First-principles data

SrCaMg4Sb4 (C2/m) | PET-OMAD-S (machine-learned potential) | Hill shear modulus 25.73 GPa | isotropic Young's modulus in the Voigt–Reuss–Hill (VRH) scheme 63.73 GPa | Γ-point frequency of the computational cell's topmost phonon branch 274.3 cm-1 | enthalpy of mixing ΔH_mix from the P-3m1 end members CaMg2Sb2 and SrMg2Sb2 3.348 meV/atom | ν_VRH 0.238 | polycrystalline longitudinal sound velocity 4.259 km/s
matlockite-type CaFCl, (001)-plane biaxial strain: +3% | GGA-PBEsol | cell length a 3.967 Å | lattice parameter c 6.515 Å | calculated density 3.062 g/cm3 | average nearest-neighbor distance 2.541 Å | shortest Ca–neighbor distance in the first coordination shell 2.359 Å | longest Ca–X distance (X = first-shell neighbor) 2.359 Å; vs experiment: unstrained CaFCl (P4/nmm): a = 3.894, c = 6.818 Å
ZnTe (F-43m) | GGA-PBEsol | calculated density 5.733 g/cm3 | average nearest-neighbor distance 2.628 Å | cell length a 6.069 Å | avg. NN distance at the Zn site (4 neighbors) 2.628 Å; vs experiment: density 5.7 g/cm³ (300 K), a = 6.088 Å
NbFeSb (F-43m), at 6 GPa | GW (G0W0 from PBE) | theoretical direct gap E_g,dir 0.928 eV
blue gold (AuIn2) | GGA-PBEsol | cell length a 6.544 Å | calculated density 10.11 g/cm3 | average nearest-neighbor distance 2.834 Å | shortest Au–neighbor distance in the first coordination shell 2.834 Å | longest Au–X distance (X = first-shell neighbor) 2.834 Å; vs experiment: a = 6.515 Å (fluorite type), density 10.3 g/cm³
InAlP2 (P3m1), (0001)-plane biaxial strain: -1.5% | GFN1-xTB (tight binding) | E_strained − E_unstrained 4.752 meV/atom | mean in-plane stress (negative in compression) -2.179 GPa
TiPdSi (F-43m) | GGA-PBEsol | mean atomic volume 16 A^3/atom
InAlN2 (P3m1) | GW (G0W0 from PBE) | theoretical E_g 1.9 eV; vs experiment: Al0.5In0.5N (alloy, wurtzite, P63mc): optical gap 2.56 eV (film, sputtered on sapphire, degenerate n-type 10^20-10^21 cm-3, Burstein-Moss shifted)
ScAlN2 (P3m1), in the ScGaN2 lattice | HSE | theoretical direct gap E_g,dir 4.406 eV
hexagonal La2O2S (P-3m1), +1.6% biaxial strain in the (0001) plane | PBE+D3(BJ) | directionally averaged hole effective mass (harmonic mean) 1.886 m₀ | E_strained − E_unstrained 5.533 meV/atom | mean in-plane stress (negative in compression) 2.814 GPa
ZnSiN2 (P3m1) | PBEsol+U (remark: without LO-TO splitting) | highest phonon wavenumber at q = 0 (without LO–TO splitting) 991 cm-1
rock-salt NaCl (Fm-3m), +0.75% biaxial strain in the (001) plane | SevenNet-0+D3(BJ) (machine-learned potential) | E_strained − E_unstrained 0.517 meV/atom | mean in-plane stress (negative in compression) 0.496 GPa
SrMgSi (P-6m2) | PET-MAD-S 1.6 (machine-learned potential) | mean atomic volume 28 A^3/atom
HfZr2CN2 (P-3m1) | PET-OMat-S (machine-learned potential) | enthalpy of formation -1.6 eV atom⁻¹
NbRh3 (Pm-3m) | GGA-PBE | DOS near E_F (about ±0.2 eV) 0.554 states/eV per atom | average band velocity magnitude at E_F 5.355 10⁵ m/s
CaSr2Bi2 (P-3m1) | GGA-PBEsol | Hill shear modulus 13.01 GPa | isotropic Young's modulus in the Voigt–Reuss–Hill (VRH) scheme 34.16 GPa | elastic stiffness coefficient c11 48.47 GPa | elastic stiffness coefficient c12 26.77 GPa | elastic stiffness coefficient c13 20.35 GPa
TaHf2C3 (P-3m1) | GGA-PBEsol | elastic stiffness coefficient c33 534.3 GPa | elastic stiffness coefficient c44 232.1 GPa | polarization-averaged intraband plasma energy 5.203 eV | ħω_p,ab 5.186 eV | bare c-axis plasma frequency ω_p,c 5.237 eV | direction-averaged ρλ 13.30 10⁻¹⁶ Ω m²
alpha-Ta2C (P-3m1), -2.4% biaxial strain in the (0001) plane | PET-MAD-S 1.6 (machine-learned potential) | mean atomic volume 13 A^3/atom; vs experiment: unstrained Ta2C (P-3m1): volume 13.77 Å³/atom (293 K, diffraction)
AlBN2 (R3m), +0.8% biaxial strain in the (0001) plane | GGA-PBEsol | elastic stiffness coefficient c33 653.2 GPa | elastic stiffness coefficient c44 122.2 GPa | E_strained − E_unstrained 1.807 meV/atom | mean in-plane stress (negative in compression) 4.456 GPa | ν_VRH 0.264 | polycrystalline longitudinal sound velocity 11.29 km/s
hcp Re | GGA-PBEsol | cell length a 2.751 Å | lattice parameter c 4.444 Å | calculated density 21.24 g/cm3 | average nearest-neighbor distance 2.731 Å | shortest Re–neighbor distance in the first coordination shell 2.731 Å | longest Re–X distance (X = first-shell neighbor) 2.751 Å; vs experiment: a = 2.76, c = 4.45 Å (hcp (A3), 298 K), density 21 g/cm³ (hcp, 293 K)
Ga2AlN3 (P3m1), (0001)-plane biaxial strain: +2% | GLLB-SC | theoretical direct gap E_g,dir 3.493 eV; vs experiment: Ga2AlN3 (alloy, P63mc): band gap 4.09 eV (film, photoluminescence peak)
3C-SiC (F-43m) | PBE0@PBE | theoretical direct gap E_g,dir 6.418 eV; vs experiment: smallest direct gap 6.0 eV (3C, 298 K)
zincblende ZnS (F-43m), (001)-plane biaxial strain: -1% | GGA-PBEsol | theoretical direct gap E_g,dir 2.100 eV; vs experiment: unstrained ZnS (zincblende, F-43m): band gap 3.54 eV (300 K, direct)
Li2ZrN2 (P-3m1) | PET-OMat-S (machine-learned potential) | mean atomic volume 10 A^3/atom